Relaxed structures from a DFT study of Pd on Ge's site in GeSe2 (I-42d)

They can include metastable forms and reference structures, such as a clean host or a free molecule. Learned potentials proposed many of the starting structures, and made any amorphous part.

A periodic cell (Ge31PdSe64, charge +2, atomic moments summing to 1.3 μB), relaxed in r2SCAN+rVV10:
96
Lattice="0 -11.5864 -9.6418 -11.5864 0 -9.6418 11.5864 0 -9.6418" pbc="T T T"
Se 0.591 -11.157 -28.069
Se -1.642 -10.26 -25.211
Ge 2.808 -8.784 -24.223
Ge -2.939 -8.663 -24.019
Se 1.419 -10.133 -22.871
Se -1.408 -7.253 -22.883
Se -4.368 -10.143 -22.828
Ge 2.891 -11.569 -21.673
Ge -2.789 -5.789 -21.626
Se -1.482 -10.184 -20.454
Se 4.308 -10.082 -20.483
Se -4.273 -7.231 -20.491
Se 1.477 -7.189 -20.5
Se -1.338 -4.306 -20.464
Se -7.462 -10.34 -20.347
Ge 5.754 -11.514 -19.281
Ge 0.108 -5.726 -19.226
Se -7.256 -7.259 -18.19
Se -4.318 -4.318 -18.179
Se -4.401 -10.181 -18.142
Se 1.422 -10.138 -18.071
Se -1.384 -7.17 -18.095
Se 7.22 -10.118 -18.042
Se 4.351 -7.19 -18.042
Se 1.556 -4.287 -18.014
Se -1.131 -1.15 -17.895
Ge 11.336 -9.037 -17.031
Ge -5.868 -8.735 -16.979
Ge -0.009 -8.674 -16.887
Ge 5.793 -8.631 -16.838
Ge 5.915 -2.984 -16.76
Ge 0.137 -2.865 -16.751
Se -10.219 -7.604 -16.063
Se -7.342 -10.195 -15.816
Se -1.564 -10.108 -15.812
Se -4.434 -7.219 -15.832
Se -7.204 -4.356 -15.797
Se -4.253 -1.466 -15.756
Se 4.338 -10.119 -15.718
Se -1.423 -4.319 -15.735
Se 1.401 -7.282 -15.593
Se 7.242 -7.212 -15.605
Se 4.484 -4.405 -15.512
Se 1.559 -1.488 -15.475
Ge -3.057 -8.699 -14.62
Ge 2.881 -8.744 -14.452
Ge -2.872 -2.918 -14.482
Ge 3.021 -2.962 -14.333
Se -4.67 -10.084 -13.579
Se -7.389 -7.153 -13.519
Se -7.049 -1.425 -13.48
Se -4.313 -4.446 -13.369
Se 1.482 -10.297 -13.293
Se -1.559 -7.474 -13.202
Se 4.324 -7.355 -13.193
Se 1.496 -4.392 -13.211
Se -10.053 -4.119 -13.181
Se -1.469 -1.506 -13.2
Se 4.394 -1.43 -13.156
Se 7.388 -4.236 -13.1
Ge -3.244 -11.329 -12.208
Ge -8.596 -0.195 -12.194
Ge -2.937 -5.864 -12.061
Ge -8.671 -5.771 -12.072
Ge 2.881 -5.901 -12.014
Ge -2.923 -0.036 -12.023
Se -10.015 -1.766 -11.093
Se -1.858 -9.89 -10.955
Se -4.457 -7.265 -10.909
Se 1.363 -7.345 -10.866
Se -1.471 -4.452 -10.857
Se 4.323 -4.419 -10.864
Se -7.192 -4.343 -10.896
Se -4.385 -1.503 -10.869
Se 1.46 -1.436 -10.83
Se 7.272 -1.319 -10.831
Ge 5.824 -5.811 -9.682
Ge -0.054 -5.906 -9.631
Ge -5.787 -5.779 -9.629
Ge -5.829 -0.108 -9.619
Ge -0.005 -0.017 -9.628
Se -1.55 -7.363 -8.471
Se 4.361 -1.43 -8.462
Se 1.41 -4.459 -8.448
Se -4.284 -4.399 -8.418
Se -1.43 -1.501 -8.439
Se -7.157 -1.56 -8.295
Ge 0.043 -2.927 -7.261
Ge 5.844 -2.879 -7.314
Se 1.501 -1.451 -6.116
Se -4.193 -1.497 -5.968
Se -1.294 -4.32 -5.871
Ge 3.024 -2.849 -4.953
Ge -2.731 -2.872 -4.687
Se -1.455 -0.94 -3.636
Pd -0.279 -0.149 -1.429

A periodic cell (Ge31PdSe64, charge -4), relaxed in r2SCAN+rVV10:
96
Lattice="0 -11.5864 -9.6418 -11.5864 0 -9.6418 11.5864 0 -9.6418" pbc="T T T"
Se -1.166 -10.434 -26.12
Ge -2.699 -8.904 -24.359
Se -1.506 -7.236 -22.961
Se 1.455 -10.15 -22.935
Se -4.323 -10.062 -22.877
Ge 2.912 -11.569 -21.711
Ge -2.951 -11.539 -21.718
Ge 2.853 -5.778 -21.64
Ge 8.771 -11.468 -21.515
Se -7.162 -10.179 -20.584
Se -1.461 -10.124 -20.505
Se 1.398 -7.258 -20.506
Se -4.401 -7.23 -20.503
Se 4.248 -10.12 -20.391
Se -1.543 -4.405 -20.437
Ge -5.784 -11.568 -19.282
Ge 5.766 -11.56 -19.262
Ge -0.018 -11.549 -19.291
Ge -0.063 -5.841 -19.276
Ge 5.758 -5.777 -19.229
Se -9.876 -9.785 -18.429
Se -1.691 -1.772 -18.374
Pd 0.028 -0.001 -18.433
Se -4.359 -10.105 -18.054
Se -1.491 -7.313 -18.075
Se -7.241 -7.215 -18.053
Se 4.318 -7.237 -18.053
Se 1.409 -10.127 -18.041
Se 7.197 -10.117 -18.05
Se 1.319 -4.464 -17.984
Se -4.374 -4.323 -18.047
Ge -0.247 -2.916 -17.02
Ge -5.796 -8.659 -16.847
Ge -0.036 -8.693 -16.819
Ge 5.765 -8.667 -16.812
Ge 5.775 -2.868 -16.832
Se 1.235 -1.193 -16.397
Se -7.209 -10.074 -15.587
Se -1.47 -10.115 -15.587
Se 4.278 -10.114 -15.64
Se 1.408 -7.261 -15.616
Se 7.193 -7.311 -15.574
Se -4.335 -7.235 -15.635
Se -7.307 -4.31 -15.639
Se 4.326 -4.219 -15.601
Se -4.416 -1.478 -15.58
Se -10.208 -7.199 -15.529
Se -1.408 -4.357 -15.489
Ge 2.681 -2.644 -14.679
Ge -2.937 -8.689 -14.377
Ge 2.841 -8.713 -14.374
Ge -8.709 -8.638 -14.438
Ge -8.714 -2.867 -14.379
Ge -2.919 -2.91 -14.42
Ge 8.699 -2.837 -14.392
Se 4.301 -7.197 -13.268
Se 1.463 -4.28 -13.291
Se 7.239 -4.327 -13.26
Se -1.498 -1.386 -13.292
Se 4.291 -1.44 -13.256
Se -4.334 -10.178 -13.229
Se -7.273 -7.233 -13.166
Se -1.492 -7.237 -13.182
Se -10.168 -4.33 -13.204
Se -4.369 -4.308 -13.158
Se -7.325 -1.365 -13.234
Se 1.417 -10.087 -13.092
Ge 8.681 -5.844 -12.105
Ge 2.885 -5.682 -12.09
Ge -2.919 -5.773 -11.988
Ge -8.828 -0.078 -11.862
Se -1.46 -4.287 -10.866
Se 1.428 -1.396 -10.853
Se 7.126 -1.378 -10.926
Se -4.351 -7.214 -10.769
Se 1.488 -7.121 -10.825
Se -7.304 -4.34 -10.771
Se 4.379 -4.299 -10.844
Se -4.269 -1.426 -10.764
Se -1.397 -10.193 -10.659
Se -10.215 -1.379 -10.62
Ge 5.785 -5.772 -9.637
Ge 0.013 -5.697 -9.642
Se 1.452 -4.215 -8.462
Se -1.344 -7.116 -8.369
Se -4.379 -4.314 -8.423
Se -7.23 -1.407 -8.424
Se -1.448 -1.394 -8.411
Se 4.328 -1.432 -8.401
Ge 0.247 -8.663 -7.428
Ge 5.756 -2.892 -7.198
Ge -0.008 -2.842 -7.203
Se -1.465 -4.278 -6.018
Se -4.324 -1.428 -6.015
Se 1.425 -1.43 -5.956
Se -1.475 -1.454 -3.469

A periodic cell (Ge31PdSe64, charge -3, atomic moments summing to 0.7 μB), relaxed in r2SCAN+rVV10:
96
Lattice="0 -11.5864 -9.6418 -11.5864 0 -9.6418 11.5864 0 -9.6418" pbc="T T T"
Se -1.464 -10.138 -25.387
Se -4.314 -10.122 -22.884
Se 1.466 -10.126 -22.929
Se -1.438 -7.256 -22.909
Ge -2.867 -11.582 -21.708
Ge 2.9 -11.568 -21.71
Ge -2.855 -5.804 -21.686
Ge 8.642 -11.471 -21.634
Se -7.2 -10.28 -20.515
Se -1.428 -10.146 -20.488
Se 4.306 -10.133 -20.462
Se -4.34 -7.218 -20.499
Se 1.452 -7.22 -20.497
Se -1.422 -4.351 -20.479
Ge -5.71 -11.581 -19.261
Ge 0.027 -11.563 -19.261
Ge 5.8 -11.562 -19.282
Ge -0.005 -5.808 -19.253
Ge 5.81 -5.799 -19.264
Se -10.185 -10.162 -18.225
Se -1.361 -1.37 -18.21
Se -4.293 -10.109 -18.05
Se 7.213 -10.061 -18.124
Se -7.214 -7.254 -18.14
Se -1.452 -7.32 -18.145
Se -4.328 -4.321 -18.103
Se 1.444 -10.134 -18.032
Se 4.356 -7.182 -18.026
Se 1.392 -4.46 -17.934
Ge -11.517 -8.776 -16.983
Ge -0.073 -2.812 -16.979
Ge -5.78 -8.671 -16.895
Ge 5.735 -8.72 -16.817
Ge 0.036 -8.624 -16.824
Se 1.491 -1.45 -15.776
Se -7.268 -10.094 -15.719
Se -10.193 -7.262 -15.664
Se 1.531 -7.277 -15.676
Se 7.257 -7.264 -15.68
Se -4.329 -7.234 -15.693
Se -7.232 -4.343 -15.731
Se -4.35 -1.448 -15.661
Se -1.386 -10.1 -15.616
Se 4.356 -10.097 -15.578
Se -1.395 -4.299 -15.64
Se 4.41 -4.321 -15.622
Ge -8.701 -8.653 -14.494
Ge -2.904 -8.692 -14.465
Ge 8.717 -8.706 -14.502
Ge -8.636 -2.903 -14.47
Ge -2.884 -2.896 -14.487
Ge 2.883 -2.867 -14.507
Ge 2.665 -8.916 -14.162
Se -4.389 -10.16 -13.376
Se 4.292 -7.191 -13.379
Se -7.234 -1.387 -13.361
Se -1.468 -7.21 -13.298
Se -10.091 -4.361 -13.295
Se 7.305 -4.356 -13.257
Se -1.444 -1.439 -13.287
Se 4.329 -1.429 -13.279
Se -7.246 -7.243 -13.249
Se -4.331 -4.3 -13.229
Se 1.48 -4.289 -13.242
Se 1.022 -10.6 -12.283
Ge -2.891 -5.783 -12.063
Ge 2.948 -5.787 -12.104
Ge -8.674 -5.781 -12.039
Ge -8.713 -0.341 -11.788
Se 1.489 -7.219 -10.875
Se -1.422 -4.358 -10.867
Se 1.444 -1.416 -10.863
Se 7.139 -1.415 -10.939
Se -4.318 -7.228 -10.841
Se -7.225 -4.343 -10.827
Se 4.342 -4.327 -10.835
Se -4.26 -1.445 -10.815
Se -1.769 -10.067 -10.612
Se -9.761 -1.827 -10.369
Ge 0.027 -5.808 -9.659
Ge 5.806 -5.762 -9.664
Se 1.442 -4.31 -8.464
Se -1.4 -7.186 -8.387
Se -4.303 -4.364 -8.43
Se -7.113 -1.446 -8.371
Se -1.421 -1.442 -8.436
Se 4.364 -1.423 -8.422
Ge 5.812 -2.881 -7.251
Ge -5.697 -2.905 -7.176
Ge 0.015 -2.884 -7.217
Se -1.423 -4.3 -5.979
Se -4.267 -1.462 -5.966
Se 1.473 -1.463 -6.01
Ge -2.81 -2.841 -4.707
Se -1.416 -1.366 -3.479
Pd 0.07 -0.112 -0.595

A periodic cell (Ge31PdSe64, charge -1, atomic moments summing to 0.7 μB), relaxed in r2SCAN+rVV10:
96
Lattice="0 -11.5864 -9.6418 -11.5864 0 -9.6418 11.5864 0 -9.6418" pbc="T T T"
Se -1.433 -10.143 -25.443
Ge -2.85 -8.734 -24.172
Se -1.433 -7.264 -22.956
Se -4.301 -10.151 -22.937
Se 1.435 -10.126 -22.938
Ge 2.874 -11.566 -21.73
Ge -2.869 -5.827 -21.733
Ge 8.65 -11.457 -21.615
Se -7.163 -10.176 -20.534
Se -1.445 -10.158 -20.506
Se 4.3 -10.138 -20.491
Se -4.357 -7.24 -20.545
Se 1.458 -7.241 -20.523
Se -1.435 -4.386 -20.516
Ge 5.751 -11.578 -19.287
Ge 0.014 -5.816 -19.299
Ge 5.795 -5.791 -19.262
Se -10.153 -10.079 -18.319
Se -1.426 -1.496 -18.328
Se -4.329 -10.122 -18.075
Se 1.435 -10.14 -18.079
Se 7.169 -10.121 -18.061
Se -1.437 -7.265 -18.104
Se -7.244 -7.245 -18.142
Se 4.33 -7.214 -18.051
Se 1.442 -4.411 -18.052
Se -4.354 -4.337 -18.147
Ge -0.048 -2.854 -17.024
Ge -5.805 -8.678 -16.913
Ge -0.016 -8.706 -16.87
Ge 5.733 -8.695 -16.837
Se 1.434 -1.435 -15.801
Se -7.276 -10.106 -15.722
Se -1.463 -10.126 -15.652
Se -10.166 -7.27 -15.706
Se 7.23 -7.281 -15.656
Se -4.356 -7.236 -15.715
Se -7.237 -4.343 -15.717
Se -1.427 -4.307 -15.718
Se 4.354 -4.302 -15.66
Se -4.322 -1.468 -15.726
Se 4.306 -10.145 -15.62
Se 1.423 -7.305 -15.616
Ge -8.707 -8.671 -14.491
Ge -2.934 -8.679 -14.477
Ge -8.651 -2.899 -14.472
Ge -2.884 -2.904 -14.503
Ge 2.85 -2.849 -14.532
Ge 2.829 -8.765 -14.381
Se -4.39 -10.131 -13.324
Se 4.287 -7.261 -13.263
Se -7.248 -7.248 -13.27
Se -1.485 -7.236 -13.275
Se -10.104 -4.331 -13.261
Se -4.339 -4.322 -13.272
Se 1.432 -4.32 -13.32
Se 7.303 -4.323 -13.256
Se -1.44 -1.453 -13.301
Se -7.191 -1.448 -13.324
Se 4.301 -1.43 -13.301
Se 1.445 -10.235 -13.126
Ge -8.675 -5.789 -12.059
Ge -2.917 -5.787 -12.064
Ge 2.866 -5.763 -12.099
Ge -2.876 -0.018 -12.083
Ge -8.641 -0.123 -11.97
Se 1.425 -7.196 -10.885
Se -1.463 -4.337 -10.882
Se 4.345 -4.347 -10.902
Se 1.44 -1.426 -10.873
Se 7.167 -1.403 -10.9
Se -4.35 -7.229 -10.838
Se -7.24 -4.351 -10.829
Se -4.302 -1.446 -10.843
Se -1.746 -10.009 -10.592
Se -9.829 -1.565 -10.584
Pd 0.006 -11.579 -9.99
Ge -0.017 -5.764 -9.663
Ge 5.788 -5.794 -9.695
Ge -5.748 -0.001 -9.639
Ge 0 0 -9.646
Se 1.437 -4.315 -8.471
Se -1.443 -7.168 -8.412
Se -4.327 -4.366 -8.411
Se -7.162 -1.454 -8.404
Se 4.327 -1.454 -8.441
Se -1.434 -1.443 -8.431
Ge 0.049 -8.72 -7.379
Ge 5.798 -2.901 -7.275
Ge -5.727 -2.889 -7.189
Ge 0.018 -2.882 -7.226
Se -1.42 -4.286 -5.974
Se 1.46 -1.458 -6.008
Se -4.301 -1.441 -5.968
Ge -2.821 -2.825 -4.736
Se -1.439 -1.349 -3.486

A periodic cell (Ge31PdSe64, charge +1, atomic moments summing to 0.7 μB), relaxed in r2SCAN+rVV10:
96
Lattice="0 -11.5864 -9.6418 -11.5864 0 -9.6418 11.5864 0 -9.6418" pbc="T T T"
Se -1.439 -10.145 -25.332
Ge -2.873 -8.698 -24.105
Ge 2.885 -8.686 -24.107
Se -4.314 -10.156 -22.915
Se 1.445 -10.124 -22.895
Se -1.44 -7.244 -22.9
Ge 2.895 -11.574 -21.7
Ge 8.624 -11.518 -21.682
Se -7.223 -10.151 -20.472
Se -1.441 -10.155 -20.493
Se 4.341 -10.137 -20.485
Se -4.335 -7.233 -20.516
Se 1.466 -7.243 -20.501
Se -1.408 -4.359 -20.506
Ge -5.741 -11.571 -19.278
Ge 0.008 -11.585 -19.279
Ge 0.02 -5.81 -19.293
Ge 5.798 -5.795 -19.256
Se -10.187 -10.149 -18.182
Se -1.382 -1.424 -18.18
Se -4.317 -10.115 -18.076
Se 1.443 -10.134 -18.074
Se -7.234 -7.229 -18.115
Se -1.428 -7.237 -18.078
Se 4.347 -7.248 -18.067
Se -4.352 -4.343 -18.118
Se 1.461 -4.344 -18.1
Se 7.208 -10.168 -18.038
Ge -5.799 -8.68 -16.911
Ge -0.008 -8.703 -16.868
Ge 0.026 -2.877 -16.913
Ge 5.816 -2.9 -16.85
Ge 5.783 -8.682 -16.845
Se -7.293 -10.116 -15.738
Se -1.472 -10.13 -15.67
Se 4.337 -10.14 -15.656
Se -10.13 -7.263 -15.714
Se -4.371 -7.238 -15.687
Se -7.209 -4.336 -15.684
Se -1.449 -4.32 -15.731
Se 4.345 -4.321 -15.655
Se -4.287 -1.461 -15.726
Se 1.454 -1.432 -15.689
Se 1.421 -7.288 -15.614
Se 7.248 -7.258 -15.645
Ge -2.931 -8.688 -14.483
Ge -8.65 -2.893 -14.473
Ge -2.871 -2.898 -14.472
Ge 2.888 -2.881 -14.463
Ge 2.876 -8.735 -14.426
Se -4.406 -10.113 -13.293
Se -7.254 -7.227 -13.281
Se -4.317 -4.354 -13.28
Se 1.441 -4.33 -13.264
Se -7.17 -1.468 -13.292
Se -1.431 -1.46 -13.262
Se 4.333 -1.419 -13.283
Se 1.464 -10.218 -13.199
Se -1.477 -7.276 -13.238
Se 4.31 -7.266 -13.243
Se -10.107 -4.302 -13.229
Se 7.28 -4.304 -13.244
Ge 2.882 -5.786 -12.063
Ge 8.703 -5.787 -12.062
Ge -2.876 -0.011 -12.061
Ge -8.676 -5.787 -12.042
Ge -2.901 -5.797 -12.036
Ge -8.607 -0.056 -12.04
Se 1.409 -7.221 -10.872
Se -1.462 -4.336 -10.852
Se 4.332 -4.343 -10.868
Se 1.456 -1.428 -10.852
Se -4.36 -7.236 -10.84
Se -7.218 -4.353 -10.839
Se -4.326 -1.445 -10.848
Se 7.242 -1.422 -10.823
Se -1.663 -10.052 -10.678
Se -9.912 -1.508 -10.669
Pd 0.003 -11.574 -9.861
Ge 5.795 -5.787 -9.686
Ge -0.014 -5.772 -9.648
Ge 5.76 -0.005 -9.627
Se -1.453 -7.233 -8.446
Se -4.338 -4.337 -8.43
Se 1.434 -4.343 -8.436
Se 4.329 -1.456 -8.427
Se -7.19 -1.405 -8.402
Se -1.431 -1.443 -8.427
Ge -0.011 -8.701 -7.268
Ge 5.807 -2.893 -7.261
Ge 0.018 -2.878 -7.222
Se -1.415 -4.294 -5.975
Se 1.478 -1.45 -6.018
Se -4.329 -1.436 -6.018
Ge -2.866 -2.843 -4.789
Se -1.455 -1.357 -3.566

A periodic cell (Ge31PdSe64, charge +3, atomic moments summing to 0.7 μB), relaxed in r2SCAN+rVV10:
96
Lattice="0 -11.5864 -9.6418 -11.5864 0 -9.6418 11.5864 0 -9.6418" pbc="T T T"
Se 0.587 -11.286 -28.085
Se -1.627 -10.304 -25.23
Ge 2.748 -8.753 -24.199
Ge -2.933 -8.701 -24.035
Se -1.408 -7.296 -22.87
Se -4.379 -10.166 -22.845
Se 1.39 -10.125 -22.848
Ge 2.89 -11.572 -21.684
Ge -2.796 -5.84 -21.605
Se 4.316 -10.081 -20.51
Se -4.28 -7.281 -20.469
Se 1.438 -7.15 -20.511
Se -1.522 -10.208 -20.444
Se -1.377 -4.333 -20.413
Se -7.579 -10.393 -20.228
Ge 5.78 -11.513 -19.326
Ge -5.766 -5.835 -19.324
Ge 0.07 -5.736 -19.164
Se -7.272 -7.254 -18.162
Se -4.332 -4.35 -18.153
Se -4.426 -10.18 -18.099
Se 1.418 -10.122 -18.138
Se 7.247 -10.132 -18.077
Se -1.401 -7.212 -18.068
Se 4.367 -7.196 -18.048
Se 1.545 -4.318 -17.968
Se -1.152 -1.245 -17.924
Ge 11.319 -9.063 -17.06
Ge -5.891 -8.726 -16.933
Ge -0.001 -8.711 -16.877
Ge 5.82 -8.647 -16.871
Ge 5.946 -3.023 -16.726
Ge 0.12 -2.908 -16.706
Se -10.237 -7.622 -16.122
Se -1.559 -10.142 -15.8
Se 4.351 -10.127 -15.772
Se -4.437 -7.227 -15.797
Se -7.263 -4.297 -15.786
Se -4.254 -1.475 -15.771
Se -7.332 -10.173 -15.702
Se -1.443 -4.356 -15.695
Se 1.393 -7.308 -15.568
Se 7.256 -7.238 -15.61
Se 4.502 -4.426 -15.48
Se 1.54 -1.511 -15.451
Ge -3.04 -8.716 -14.611
Ge 2.914 -8.763 -14.477
Ge -2.895 -2.935 -14.473
Ge 3.025 -2.98 -14.322
Se -7.533 -6.951 -13.595
Se -4.633 -10.106 -13.537
Se -6.953 -1.349 -13.529
Se -4.334 -4.458 -13.362
Se 1.505 -10.325 -13.318
Se -1.547 -7.484 -13.205
Se 4.353 -7.414 -13.182
Se 1.519 -4.43 -13.209
Se -1.497 -1.519 -13.19
Se 4.393 -1.43 -13.169
Se 7.414 -4.29 -13.116
Se -10.081 -3.667 -12.911
Ge -3.196 -11.377 -12.214
Ge -8.52 -0.16 -12.249
Ge -2.943 -5.884 -12.075
Ge 2.905 -5.942 -12.022
Ge -8.696 -5.681 -11.967
Ge -2.958 -0.06 -12.014
Se -9.871 -1.959 -11.179
Se -1.702 -10.027 -10.979
Se 1.38 -7.375 -10.87
Se -4.476 -7.288 -10.941
Se -1.485 -4.474 -10.865
Se 4.342 -4.445 -10.887
Se -4.445 -1.509 -10.852
Se 1.445 -1.449 -10.87
Se 7.278 -1.353 -10.857
Se -7.15 -4.304 -10.844
Ge -0.054 -5.93 -9.661
Ge -0.015 -0.037 -9.655
Ge -5.751 -5.802 -9.616
Ge -5.849 -0.122 -9.553
Se -1.555 -7.418 -8.544
Se 1.427 -4.482 -8.489
Se 4.382 -1.436 -8.522
Se -4.253 -4.412 -8.416
Se -1.424 -1.528 -8.448
Se -7.149 -1.567 -8.198
Ge 0.066 -2.952 -7.29
Ge 5.84 -2.872 -7.341
Se 1.482 -1.373 -6.203
Se -4.12 -1.57 -5.946
Se -1.127 -4.382 -5.802
Ge 3.06 -2.659 -5.023
Ge -2.662 -2.964 -4.681
Se -1.416 -1.026 -3.633
Pd -0.262 -0.389 -1.426

A periodic cell (Ge15PdSe32, charge +2, atomic moments summing to 1.4 μB), relaxed in r2SCAN+rVV10 with forces of up to 0.10 eV/Å left:
48
Lattice="-11.5864 0 0 0 -11.5864 0 -5.7932 -5.7932 9.6418" pbc="T T T"
Ge -5.814 -5.798 0.024
Ge -0.023 -5.812 0.015
Se -1.437 -1.369 0.991
Se -10.133 -10.141 1.053
Se -7.221 -7.283 1.237
Se -1.46 -7.308 1.193
Se -10.188 -4.356 1.222
Se -4.376 -4.316 1.199
Se -4.302 -10.202 1.284
Se -7.255 -1.326 1.257
Ge -11.645 -2.831 2.318
Ge -11.582 -8.767 2.375
Ge -5.833 -2.891 2.407
Ge -5.734 -8.664 2.454
Se -10.157 -12.983 3.518
Se -13.097 -4.284 3.537
Se -4.386 -13.04 3.642
Se -13 -10.213 3.624
Se -10.112 -7.324 3.558
Se -4.249 -7.235 3.616
Se -7.277 -4.336 3.593
Se -7.154 -10.116 3.701
Ge -8.792 -2.911 4.749
Ge -14.388 -8.695 4.823
Ge -2.966 -2.921 4.848
Ge -8.645 -8.682 4.863
Se -10.275 -4.386 5.875
Se -13.099 -13.058 6.044
Se -10.089 -10.195 5.991
Se -12.907 -7.211 5.961
Se -7.308 -13.249 6.143
Se -4.3 -10.015 6.11
Se -7.249 -7.138 6.052
Se -4.363 -4.452 6.066
Ge -14.362 -5.815 7.212
Ge -8.805 -5.721 7.172
Ge -14.509 -11.577 7.263
Ge -8.694 -11.635 7.255
Se -12.983 -15.88 8.41
Se -15.97 -13.036 8.427
Se -7.24 -10.174 8.419
Se -10.169 -13.042 8.465
Se -13.035 -10.153 8.456
Se -10.101 -7.233 8.471
Se -7.534 -15.836 8.614
Se -15.533 -7.216 8.768
Pd -5.771 -5.734 9.372
Ge -11.564 -17.339 9.628

A periodic cell (Ge31PdSe64, charge +2, atomic moments summing to 1.4 μB), relaxed in r2SCAN+rVV10:
96
Lattice="0 -11.5864 -9.6418 -11.5864 0 -9.6418 11.5864 0 -9.6418" pbc="T T T"
Se -1.422 -10.159 -25.325
Ge -2.871 -8.704 -24.113
Ge 2.875 -8.675 -24.106
Se -4.31 -10.172 -22.928
Se 1.445 -10.12 -22.89
Se -1.441 -7.246 -22.91
Ge 2.89 -11.575 -21.696
Ge 8.603 -11.531 -21.71
Ge 2.892 -5.771 -21.676
Se -1.445 -10.162 -20.491
Se -7.23 -10.122 -20.477
Se 4.357 -10.148 -20.491
Se -4.35 -7.229 -20.525
Se 1.463 -7.234 -20.488
Se -1.431 -4.359 -20.507
Ge -5.753 -11.56 -19.291
Ge 0.001 -5.806 -19.291
Ge 5.79 -5.801 -19.26
Se -10.16 -10.143 -18.202
Se -1.404 -1.412 -18.209
Se -4.329 -10.115 -18.079
Se 1.439 -10.14 -18.071
Se -7.241 -7.227 -18.11
Se -1.445 -7.238 -18.081
Se 4.344 -7.246 -18.055
Se -4.353 -4.352 -18.114
Se 1.45 -4.338 -18.105
Se 7.217 -10.188 -18.024
Ge -5.803 -8.676 -16.906
Ge -0.02 -8.706 -16.877
Ge 0.006 -2.877 -16.927
Ge 5.779 -8.693 -16.846
Se -7.297 -10.112 -15.726
Se -1.477 -10.149 -15.687
Se 4.326 -10.145 -15.654
Se -10.135 -7.255 -15.721
Se 7.256 -7.266 -15.663
Se -4.374 -7.24 -15.67
Se -7.212 -4.348 -15.668
Se -1.455 -4.329 -15.743
Se 4.32 -4.32 -15.686
Se -4.29 -1.472 -15.715
Se 1.427 -1.426 -15.7
Se 1.393 -7.284 -15.607
Ge -2.938 -8.716 -14.492
Ge -2.873 -2.916 -14.469
Ge 2.874 -2.879 -14.483
Ge 2.863 -8.729 -14.437
Se -4.433 -10.133 -13.317
Se 4.304 -7.263 -13.258
Se -7.271 -7.2 -13.288
Se -4.312 -4.393 -13.291
Se 1.432 -4.329 -13.281
Se 7.27 -4.306 -13.251
Se -7.155 -1.465 -13.305
Se -1.433 -1.479 -13.253
Se 4.321 -1.418 -13.298
Se 1.463 -10.232 -13.21
Se -1.478 -7.362 -13.182
Se -10.114 -4.24 -13.184
Ge 2.877 -5.783 -12.079
Ge 8.694 -5.793 -12.074
Ge -8.584 -0.044 -12.061
Ge -2.874 -0.022 -12.058
Ge -2.897 -5.827 -12.034
Se 1.421 -7.227 -10.876
Se 4.325 -4.346 -10.878
Se -4.345 -1.445 -10.851
Se -4.369 -7.248 -10.834
Se -7.218 -4.352 -10.838
Se -1.469 -4.362 -10.844
Se 1.459 -1.436 -10.849
Se 7.269 -1.445 -10.81
Se -1.701 -10.076 -10.656
Se -9.841 -1.484 -10.606
Pd 0.013 -11.57 -9.863
Ge 5.785 -5.785 -9.687
Ge -0.007 -5.789 -9.644
Ge 0.006 -0.007 -9.637
Ge 5.771 -0.018 -9.632
Se -1.452 -7.257 -8.455
Se 1.442 -4.362 -8.436
Se -4.352 -4.342 -8.427
Se -1.429 -1.46 -8.432
Se 4.336 -1.46 -8.427
Se -7.215 -1.376 -8.394
Ge -0.004 -8.706 -7.268
Ge 5.803 -2.905 -7.254
Ge -5.784 -2.895 -7.221
Ge 0.021 -2.894 -7.227
Se -1.409 -4.31 -5.97
Se -4.332 -1.444 -6.026
Se 1.474 -1.448 -6.035
Ge -2.869 -2.857 -4.8
Ge 2.935 -2.881 -4.839
Se -1.46 -1.357 -3.583

A periodic cell (Ge15PdSe32, charge +2, atomic moments summing to 1.4 μB), relaxed in r2SCAN+rVV10 with forces of up to 0.17 eV/Å left:
48
Lattice="-11.5864 0 0 0 -11.5864 0 -5.7932 -5.7932 9.6418" pbc="T T T"
Ge -11.572 -5.783 0.038
Ge -5.782 -0.012 0.001
Pd -11.532 -11.575 0.125
Se -10.113 -9.797 0.968
Se -1.431 -1.689 1.03
Se -7.22 -7.251 1.2
Se -10.105 -4.375 1.25
Se -4.379 -4.364 1.191
Se -7.233 -1.418 1.236
Se -4.341 -10.191 1.259
Se -1.45 -7.217 1.25
Ge -5.791 -8.69 2.417
Ge -5.799 -2.907 2.408
Ge -11.547 -8.595 2.487
Ge -11.605 -2.992 2.464
Se -4.241 -13.082 3.551
Se -10.192 -13.04 3.595
Se -12.93 -10.158 3.621
Se -7.314 -10.08 3.613
Se -4.317 -7.276 3.621
Se -7.232 -4.328 3.643
Se -10.165 -7.145 3.749
Se -13.032 -4.457 3.68
Ge -8.681 -14.438 4.816
Ge -14.456 -8.746 4.807
Ge -2.909 -2.99 4.843
Ge -8.657 -8.594 4.9
Se -13.056 -13.114 6.048
Se -7.229 -13.028 6.048
Se -4.329 -10.191 5.997
Se -10.086 -10.1 6.064
Se -13.039 -7.305 6.073
Se -7.191 -7.163 6.117
Se -4.357 -4.411 6.089
Se -10.086 -4.292 6.082
Ge -14.481 -11.637 7.227
Ge -8.663 -11.554 7.264
Ge -14.463 -5.837 7.294
Ge -8.661 -5.737 7.332
Se -13.004 -15.937 8.431
Se -16.021 -13.068 8.399
Se -10.103 -13.033 8.433
Se -13.059 -10.173 8.422
Se -7.165 -10.104 8.436
Se -10.116 -7.241 8.447
Se -15.831 -7.271 8.636
Se -7.322 -15.884 8.736
Ge -11.592 -11.602 9.613
